Compound  Symmetry  Case  Theory  Work function [eV]  experiment
CoIr₃ (100)  C2/m, monoclinic  2 Ir termination above CoIr  r2SCAN meta-GGA  5.40  -
Ti₇SiN₈ (311)  Fm-3m, cubic  N termination above N (out of 3 N) and Ti₃Si  r2SCAN meta-GGA  3.84  -
Ti₂MoSn (100)  P4/mmm, tetragonal  half a plane of Ti termination above MoSn  r2SCAN meta-GGA  3.46  -
MgRu₂O₆ (10-11)  P321, trigonal  RuO₃ termination above 3 O  r2SCAN meta-GGA  6.32  -
LaCoSi (001)  P4/nmm, tetragonal  La termination above Si  r2SCAN+rVV10  2.36  LaCoSi (P4/nmm): work function = 2.7 eV
antiperovskite Ti₃AlN (110)  -  2 Ti termination above TiAlN  r2SCAN meta-GGA  3.38  -
Co8RuS8  Fm-3m  (110) surface, ending in half a plane of Co4S4 over Co4RuS4 and Co4S4  r2SCAN meta-GGA  4.29  -
CaNiSiN  P4/nmm  (001) surface, ending in CaN over Si  r2SCAN meta-GGA  2.08  -
BaCu₉Ge₄ (110)  I4/mcm, tetragonal  CuGe termination above 2 Cu  r2SCAN meta-GGA  4.64  -
TiNbC₂ (001)  P4/mmm, tetragonal  TiC termination above NbC  r2SCAN meta-GGA  4.10  -
TaW (001)  C2/m, monoclinic  half a plane of Ta termination above Ta and W  r2SCAN meta-GGA  3.91  -
full-Heusler Ru₂MnSn (100)  -  2 Ru termination above MnSn  r2SCAN meta-GGA  3.99  -
Ca₂Cu₆P₅ (101)  I4/mmm, tetragonal  Cu termination above P, P, Cu and Ca  r2SCAN meta-GGA  4.19  -
NiCo₂S₄ (111)  Fd-3m, cubic  Co termination above Ni  r2SCAN meta-GGA  4.30  -
C14 NbCo₂ (10-10)  -  Nb₂Co termination above 2 Co  r2SCAN meta-GGA  4.12  -
Fe₂MnGa (101)  I4/mmm, tetragonal  half a plane of Fe termination above Ga  r2SCAN meta-GGA  4.05  -
Ba₃Pd₃In (001)  Cmcm, orthorhombic  BaPd termination above Ba  r2SCAN meta-GGA  2.55  -
Ba₆Bi₃O (010)  Cmc2₁, orthorhombic  2 Ba termination above Ba  r2SCAN+rVV10  2.57  -
Ti6CO3N2  C2/m  (20-1) surface, ending in half a plane of O over 3 Ti  r2SCAN meta-GGA  4.77  -
Fe5C2  C2/c  (100) surface, ending in Fe over Fe and C  r2SCAN meta-GGA  4.21  -
Nb₃B₃C (010)  Cmcm, orthorhombic  NbC termination above NbC  r2SCAN meta-GGA  3.15  -
Sc₄As₃Se (010)  Cmmm, orthorhombic  Sc₂AsSe termination above Sc₂As₂  r2SCAN meta-GGA  3.37  -
LiMgAuSn (311)  F-43m, cubic  Li termination above Sn  r2SCAN meta-GGA  3.51  -
Sc₅IrIn₄ (100)  P4/mmm, tetragonal  5 Sc termination above IrIn₄  r2SCAN meta-GGA  3.16  -